[HSE06] tetragonal K3AgSn3Se8 (potassium silver tin selenide) (space group P4/nbm): calculated least direct gap = 2.09 eV, calculated band gap with spin-orbit coupling = 1.99 eV; vs observed: band gap = 1.8 eV